DFT results

Formula & Symmetry & System & lab value & Theory & Calculated band-gap energy [eV] \\
\hline
monoclinic HfO2 & P21/c & (001) surface, 7.8 Å film & bulk HfO2 (monoclinic, P21/c): band gap = 5.7 eV & HSE06@PBE & 6.1 \\
stishovite (SiO$_2$) & - & - & optical gap = 8.75 eV (single crystal, 290 K, optical absorption threshold) & HSE06@PBE & 7.5 \\